| Formula | Space group | Case | Method | Remark | Result | observed |
|---|---|---|---|---|---|---|
| NaInO2 | I-42d | - | PET-OMat-S (machine-learned potential) | doubtful: it relaxed to a cell whose proportions differ from the given one's by over 8% | volume per atom 17 A^3/atom | - |
| NbAuAl | P63/mmc | - | hybrid DFT (HSE06) | - | volume per atom 17 A^3/atom | - |
| Pd2NCl | P-6m2 | - | SevenNet-l3i5 (machine-learned potential) | doubtful: it includes the strain energy of another functional's geometry | formation energy per atom 0.8 eV atom⁻¹ | - |
| Sr4Ca2SnGeTe8 | C2/m | - | hybrid DFT (HSE06) | - | calculated direct band gap 2.245 eV | - |
| ScTiMn4 | P4/mmm | - | DFT-PBEsol | - | formation energy per atom -0.1 eV atom⁻¹ | - |
| Pt2NiCuAl6 | Amm2 | - | DFT (r2SCAN) | - | volume per atom 14 A^3/atom | - |
| tetragonal CsPbBr3 | - | -3% uniaxial strain along [100] | PET-MAD-S 1.6 (machine-learned potential) | - | volume per atom 40 A^3/atom | unstrained CsPbBr3 (Pnma): volume 39.83 Å³/atom (diffraction) |
| V2RuIrRh8 | C2/m | +1.2% shear strain between [100] and [010] | hybrid DFT (HSE06) | - | calculated VBM–CBM gap 0.0 eV | - |
| MgAu5P | P4/mmm | - | hybrid DFT (HSE06) | doubtful: it includes the strain energy of another functional's geometry | formation energy per atom -0.1 eV atom⁻¹ | - |
| Ta5Mn3 | P4/mmm | - | vdW-DF3-opt1 | - | calculated VBM–CBM gap 0.0 eV | - |
| Sr2In3GaO8 | R-3m | - | GW (G0W0 from PBEsol) | - | calculated direct band gap 3.185 eV | - |
| Ir5CoAl4 | P4/mmm | -1% biaxial strain in the (001) plane | DFT-PBEsol | - | lattice strain perpendicular to the (001) planes 1.348 % | - |
| Y2S2Se | Immm | - | DFT-PBEsol | - | volume per atom 27 A^3/atom | - |
| RuCo3Al4 | P4/mmm | - | DFT-PBEsol | - | formation energy per atom -0.6 eV atom⁻¹ | - |
| Zn3Hg3S4Te2 | P3m1 | - | DFT (r2SCAN) | - | formation energy per atom -0.4 eV atom⁻¹ | - |
| Zr3Nb3Ir2 | Pmm2 | on the lattice of Ti3Nb3Ir2 | hybrid DFT (HSE06) | - | calculated VBM–CBM gap 0.0 eV | - |
| V4NO | I41md | - | PBEsol+DMFT | - | largest lasting magnetic moment of any d shell in the paramagnetic regime 0.228 Bohr magnetons; largest equal-time local magnetic moment of any d shell 1.847 Bohr magnetons; quasiparticle mass renormalisation 1.355 | - |
| Bi2RuTiO6 | R-3m | at 4.5 GPa | DFT-PBEsol | - | calculated VBM–CBM gap 0.0 eV | - |
| Sn2SO5 | P-421c | - | hybrid DFT (HSE06) | - | volume per atom 18 A^3/atom | - |
| BaCuTeO6 | P-31m | - | DFT-PBEsol | - | volume per atom 15 A^3/atom | - |
| Cu2ZnSnS4 | I-4 | at 8 GPa | MACE-MPA-0 (machine-learned potential) | - | volume per atom 19 A^3/atom | Cu2ZnSnS4 (I-4) at ambient pressure: volume 20.02 Å³/atom (293 K, diffraction) |
| Cd2SO4 | P2/c | - | rev-vdW-DF2 | - | formation energy per atom -1.3 eV atom⁻¹ | - |
| ordered Ba0.5Sr0.25Ca0.25Se0.75S0.25 | C2/m | C2/m order with 42% unlike pairs | DFT (r2SCAN) | - | formation energy per atom -2.4 eV atom⁻¹ | - |
| La2MnO4 | I4/mmm | - | AM05 | - | N(E) within ~0.4 eV of EF 0.288 states/eV per atom; spin polarization around the Fermi energy -55.32 %; maximum local spin moment 2.780 Bohr magnetons | - |
| orthorhombic CuGeO3 | - | - | PBEsol+SOC | - | N(E) within ~0.2 eV of EF 0.218 states/eV per atom; maximum local spin moment 0.595 Bohr magnetons; highest atom-resolved orbital moment mL in absolute value 0.038 Bohr magnetons | - |
| SrCaO2 | R-3m | - | hybrid DFT (HSE06) | - | calculated VBM–CBM gap 4.9 eV | - |
| ZrIrNiSn | R3m | -1.2% uniaxial strain along [11-20] | PET-MAD-S 1.6 (machine-learned potential) | - | strain energy -5.534 meV/atom; uniaxial stress (tension positive) -0.134 GPa | - |
| NbW2S8 | P-3m1 | - | MS1 | - | N(E) within ~0.4 eV of EF 0.342 states/eV per atom | - |
| VTe2 | P63mc | at 0.5 GPa | rev-vdW-DF2+SOC | doubtful | net magnetic moment μ 0.3 μ_B/atom | - |
| Zn4P6N12O | I-43m | - | DFT (r2SCAN) | - | volume per atom 11 A^3/atom | - |
| TaAsS | Immm | - | DFT (r2SCAN) | - | volume per atom 18 A^3/atom | - |
| Lu2Pd3ZnSi4 | P-4m2 | - | hybrid DFT (HSE06) | - | formation energy per atom -0.8 eV atom⁻¹ | - |